Simulation summary

Q: What does GW (G0W0 from r2SCAN) give for BeZn3S2Se2 (space group R3m, No. 160)?
A: The calculated band gap is 3.3 eV.

Task: estimate the hybrid DFT (HSE06) result for Al4NAs3 (space group Pmm2, No. 25).
Answer: calculated band gap 0.0 eV

Task: estimate the hybrid DFT (HSE06) result for InAl4Sb4As (space group I-4, No. 82).
Answer: calculated band gap 1.8 eV

Task: estimate the DFT (LDA) result for SiCP2 (space group P21).
Answer: calculated band gap 0.0 eV

Task: estimate the DFT (LDA) result for Mg2ZnSnO4 (space group C2/m, No. 12).
Answer: calculated band gap 0.9 eV

Q: What does B3PW91 give for RbLiAg2Te2 (space group P-3m1, No. 164)?
A: The calculated band gap is 1.8 eV.

Task: estimate the hybrid DFT (HSE06) result for KVHFBr2 (space group Pmmm, No. 47).
Answer: calculated band gap 0.0 eV

Q: What does HISS give for Ta2MoWSi2C6 (space group Cm, No. 8) (+1.2% biaxial strain parallel to (001))?
A: The calculated band gap is 0.0 eV.

Q: What does hybrid DFT (HSE06) give for Hf2TiCrN4 (space group Pmm2, No. 25) (+1.6% equibiaxial strain in (100), other strain components zero)?
A: The calculated band gap is 0.0 eV.

Q: What does r2SCAN+SOC give for Ti3HfO (space group Pm-3m, No. 221)?
A: The calculated band gap is 0.0 eV.

Q: What does DFT (LDA) give for L12 ZrIr3 (space group Pm-3m)?
A: The calculated band gap is 0.0 eV.

Task: estimate the DFT (r2SCAN) result for SnMo3Se3Te5 (space group P3m1, No. 156).
Answer: calculated band gap 0.0 eV

Task: estimate the HSEsol result for wurtzite ZnTe (space group P63mc).
Answer: calculated band gap 2.1 eV
Experiment gives ZnTe (P63mc) a band gap of 2.3 eV (nanostructure, micro-photoluminescence of single nanowires at room temperature).

Task: estimate the DFT (PBEsol) result for HfO2 (space group P42/nmc) (+1.6% uniaxial strain along [110]).
Answer: calculated band gap 4.5 eV
As measured, unstrained HfO2 (monoclinic, P21/c) has a band gap of 6.0 eV (approximate).

Task: estimate the DFT (PBEsol) result for RbCdCl3 (space group Pm-3m, No. 221) (fixed RbMnCl3 cell).
Answer: calculated band gap 1.9 eV

Q: What does hybrid DFT (HSE06) give for CaGe2O5 (space group P-1, No. 2)?
A: The calculated band gap is 4.6 eV.

Q: What does HISS give for Y5O7 (space group C2/m) (+1.5% uniaxial strain along [010])?
A: The calculated band gap is 0.0 eV.

Q: What does SOGGA11 give for Fe7Pd2 (space group P-3m1, No. 164) (fixed Fe7Co2 cell)?
A: The calculated band gap is 0.0 eV.

Q: What does DFT (r2SCAN) give for Mg3HfSe2Br6 (space group P21/c, No. 14)?
A: The calculated band gap is 2.0 eV.

Q: What does rSCAN give for Rb2VBr5 (space group I4mm, No. 107) (-2.4% [001] uniaxial strain)?
A: The calculated band gap is 0.0 eV.

Q: What does HSE06@PBE give for InAlAs2 (space group P3m1, No. 156)?
A: The calculated band gap is 1.2 eV.

Q: What does DD-PBE0 give for Ti4Rh4Bi3As (space group P-43m, No. 215)?
A: The calculated band gap is 1.0 eV.

Task: estimate the PBE0 result for alpha-SeO2 (-1.2% [100] uniaxial strain).
Answer: calculated band gap 5.7 eV

Q: What does hybrid DFT (HSE06) give for SnSiO4 (space group Cmmm, No. 65)?
A: The calculated band gap is 4.0 eV.